At the r2SCAN+D3(BJ) level, Cs2UO4 (I4/mmm) (+0.75% biaxial strain in the (001) plane) shows a volume per atom of 20.6 Å³ per atom.

According to PET-OMat-S (machine-learned potential), Na3PuO4 (Fmmm) has a volume per atom of 13.5 Å³ per atom. Measurements on it find a volume of 13.32 Å³/atom (298 K, diffraction).

At the DFT (r2SCAN) level, orthorhombic CdInPt10 (Cmmm) shows a volume per atom of 15.9 Å³ per atom.

At the DFT-PBEsol level, rhombohedral Bi2O6SnSr (R3) shows a volume per atom of 15.5 Å³ per atom.

According to DFT-PBEsol, tetragonal CoNi9Sn2 (P4/mmm) has a volume per atom of 11.8 Å³ per atom.

According to DFT (r2SCAN), Fe7Sn (I4/mmm) has a volume per atom of 12.8 Å³ per atom.

At the HSE06+D3 level, orthorhombic InSbSe3 (Cmc2_1) shows a volume per atom of 26.9 Å³ per atom.

According to revTPSS, orthorhombic CdKSe4SnTl (I222) has a volume per atom of 28.1 Å³ per atom.

According to DFT-PBEsol, Y2FeCoGe4 (C2) (+0.75% biaxial strain in the (001) plane) has a volume per atom of 17.4 Å³ per atom.

At the DFT-PBEsol level, tetragonal MoNb3Ru2 (P4/mmm) shows a volume per atom of 15.7 Å³ per atom.

According to PET-MAD-S 1.6 (machine-learned potential), rhombohedral zinc phosphide (R-3c) has a volume per atom of 17.3 Å³ per atom. Experimentally, Zn3P2 (P42/nmc) has a volume of 18.59 Å³/atom (diffraction).

According to DFT (r2SCAN), rhombohedral CoNi3Si4 (R3) has a volume per atom of 10.9 Å³ per atom.

At the DFT-PBEsol level, rhombohedral CdO4Sn3 (R-3m) shows a volume per atom of 15.3 Å³ per atom.

According to r2SCAN-L, orthorhombic Al5Cd (Pmma) has a volume per atom of 17.5 Å³ per atom.

At the hybrid DFT (HSE06) level, trigonal AgAl6Cu3 (P3m1) shows a volume per atom of 15.6 Å³ per atom.

According to optB86b-vdW, cubic AuCaLaZn (F-43m) has a volume per atom of 24.8 Å³ per atom.